{"compound": "Nd3AgSiSe7", "space_group": "#173", "method": "r²SCAN+rVV10", "volume [Å³/atom]": 24.7}
{"compound": "PdAl2", "space_group": "#225", "method": "r²SCAN", "energy of formation [eV/atom]": -0.63}
{"compound": "β-platinum(IV) oxide", "method": "HSE", "calculated band gap [eV]": 2.04, "measured": "PtO2 (P-3m1): band gap = 1.8 eV (nanostructure, quoted from Jin et al.)"}
{"compound": "Cr4AlB4", "space_group": "#71", "method": "r²SCAN", "energy of formation [eV/atom]": -0.42}
{"compound": "lithium hexafluorophosphate", "space_group": "#148", "method": "r²SCAN+rVV10", "calculated band gap [eV]": 9.10}
{"compound": "ScHfTi2N4", "space_group": "#156", "method": "r²SCAN, from the optical spectrum", "plasma energy of the free electrons [eV]": 5.51}
{"compound": "KBeBr3", "space_group": "#12", "method": "r²SCAN+rVV10", "net moment [μB/atom]": 0.00}
{"compound": "ordered In0.5Ga1.5Se3", "space_group": "#144", "method": "r²SCAN", "net moment [μB/atom]": 0.00}
{"compound": "Zn5Sb2Br4", "space_group": "P31m", "method": "HSE", "calculated least direct gap [eV]": 1.93}
{"compound": "NaMgTlPb", "space_group": "#216", "method": "PBEsol, Reuss's bound at 300 K", "Reuss bulk modulus at 300 K by PBEsol [GPa]": 29}
{"compound": "Sc(H2PO2)3", "space_group": "R-3", "method": "HSE", "calculated least direct gap [eV]": 7.20}
{"compound": "RbAu", "space_group": "P-1", "method": "r²SCAN", "energy of formation [eV/atom]": -0.30}
{"compound": "RhIn2", "space_group": "#225", "method": "GGA-PBEsol", "phonon-limited resistivity at 300 K [μΩ cm]": 7.6}
{"compound": "K2NiP2", "space_group": "#63", "method": "r²SCAN", "energy of formation [eV/atom]": -0.58}
{"compound": "Hf3AsSe3", "space_group": "P63/m", "method": "r²SCAN", "volume [Å³/atom]": 24.8}
{"compound": "Tl2ThSn2Te5", "space_group": "#12", "method": "r²SCAN+rVV10", "energy of formation [eV/atom]": -0.64}